DFT results

compound, symmetry, case, experiment, functional, remark, result
BaSrMgGa2Sb4, Cm, on the lattice of BaSrMgGa2As4, -, mBEEF, -, calculated band gap 0.00 eV
Sr2CaCl6, Immm, -, -, DFT (LDA), doubtful: it includes the strain energy of another functional's geometry, formation energy -2.69 eV per atom
NiS₂O₇, P1̄, -, -, PET-OMat-S (machine-learned potential), -, bulk modulus 43 GPa
LiBGeS4, I-4, I-4 order with 78% unlike pairs, -, PET-OMat-S+D3(BJ) (machine-learned potential), -, energy relative to the I-4 order with 100% unlike pairs 31.09 meV/atom
Pd6NiBi, P4/mmm, -2% uniaxial strain along [001], -, DFT-PBEsol, -, lattice constant a 4.011 Å; lattice constant c 7.547 Å; density 12.39 g/cm³; mean distance to the nearest neighbour 2.706 Å; shortest distance from Pd to its first shell of neighbours 2.662 Å; longest distance from Pd to its first shell of neighbours 2.849 Å
potassium pentaselenide (K₂Se₅), C2/m, at 2 GPa, -, DFT-HSE06, -, lattice constant a 10.38 Å; lattice constant b 8.110 Å; lattice constant c 5.020 Å; density 4.141 g/cm³; mean distance to the nearest neighbour 2.658 Å; shortest distance from Se to its first shell of neighbours 2.353 Å
Y₂RuPt₃Si₄, P4̄m2, -, -, DFT-PBEsol, -, elastic constant C33 261.8 GPa; elastic constant C44 76.39 GPa; Poisson's ratio (Hill average) 0.313; longitudinal speed of sound in a polycrystal 5.330 km/s; transverse speed of sound in a polycrystal 2.780 km/s; elastic Debye temperature 362.9 K
Cu₄InGaAl₂S₈, Amm2, uniaxially strained by +2% along [100], -, DFT-PBEsol, -, mean electron effective mass 0.15 electron masses
CuAu-ordered copper gallium sulfide, P4̄m2, -, "CuGaS2 (chalcopyrite, I-42d): bulk modulus = 96 GPa", WC, -, bulk modulus 88 GPa
titanium triselenide (TiSe₃), Cmcm, at 1 GPa, -, GFN1-xTB (tight binding), -, density of states within about 0.2 eV of the Fermi level 0.284 states/eV per atom
Al₄N₃P, Cm, -, -, DFT-HSE06, -, calculated smallest direct gap 1.341 eV; hole mass (harmonic mean over directions) 0.392 m_e; median energy of the optical transitions 7.753 eV
HgF, I4/mmm, at 1 GPa, HgF (I4/mmm) at ambient pressure: volume = 18.25 Å³/atom (diffraction), PET-OMat-S+D3(BJ) (machine-learned potential), -, volume 18.6 Å³ per atom
Pd₂Ni₁₂CuAg, Cmmm, -, -, DFT-r2SCAN, doubtful: two programs disagree under PBEsol, net magnetic moment 0.57 μB per atom
Cu3CS4, I-42m, +1% uniaxial strain along [001], -, DFT-HSE06, -, volume 15.6 Å³ per atom
Cs₂TiCl₄IBr, I4mm, -, -, BEEF-vdW, -, calculated band gap 1.29 eV
Fe₅Co₂Pd, I4̄m2, "+1.5% biaxial strain in (001), no Poisson relaxation", -, DFT-r2SCAN, -, net magnetic moment 2.25 μB per atom
Hf₃NbC₂Si₂, P3m1, -, -, PET-OMat-S (machine-learned potential), without LO-TO splitting, highest zone-center phonon frequency 601 cm⁻¹
CaAg₄P₂, Cmmm, -, -, MS-PBEl, doubtful: it includes the strain energy of another functional's geometry, formation energy -0.29 eV per atom
Mg₂Cd₂S₃Se, Pmm2, -, -, DFT-r2SCAN, -, onset of strong absorption (10 per μm) 3.804 eV; reflectance at 589 nm 16.39 %; refractive index at 589 nm 2.361; extinction coefficient at 589 nm 0.000; refractive index at 193 nm 2.444; extinction coefficient at 193 nm 1.532
V3Si, I-42m, -, V3Si (Pm-3n): volume = 13.15 Å³/atom (diffraction), DFT-HSE06, -, volume 13.0 Å³ per atom
VPSe, Immm, -, -, DFT-PBEsol, -, net magnetic moment 0.10 μB per atom
ordered PbS₀.₅Se₀.₅, -, sheet, -, DFT-r2SCAN, doubtful, ionization potential 4.51 eV
C₂₀H₁₆Cl₄Cu₄P₄, P1̄, -, -, HSE06+D3(BJ), without LO-TO splitting, highest zone-center phonon frequency 3213 cm⁻¹
MgHgZn2S4, I-42m, -, -, MACE-MPA-0 (machine-learned potential), -, shear modulus (Hill average) 23.52 GPa; Young's modulus (Hill average) 62.46 GPa; elastic constant C11 75.94 GPa; elastic constant C12 50.18 GPa; elastic constant C13 52.24 GPa; elastic constant C33 83.28 GPa